DFT (PBEsol) predicts that InB3P2Sb2 in P-4m2 has a mean atomic volume of 18 Å^3/atom.
rVV10 gives HfSeTe in P-3m1 a mean atomic volume of 28 Å^3/atom.
Experiment gives KTbS2 (R-3m) a volume of 25.94 Å³/atom (295 K, diffraction). DFT (r2SCAN) gives KTbS2 in R-3m a mean atomic volume of 26 Å^3/atom.
Measurements on Cu2ZnGeSe4 (I-42m) find a volume of 21.73 Å³/atom (diffraction). DFT (PBEsol) gives stannite Cu2ZnGeSe4 in I-42m a mean atomic volume of 21 Å^3/atom.
hybrid DFT (HSE06) gives V3Ta2TiC6 in P4mm a mean atomic volume of 10 Å^3/atom.
rev-vdW-DF2 gives GeSH2 in Cm a mean atomic volume of 20 Å^3/atom.
DFT (r2SCAN) predicts that BeZn3Se2Te2 in Pmm2 (at 4.5 GPa) has a mean atomic volume of 23 Å^3/atom.
hybrid DFT (HSE06) gives In3AlNP3 in Cm a mean atomic volume of 21 Å^3/atom.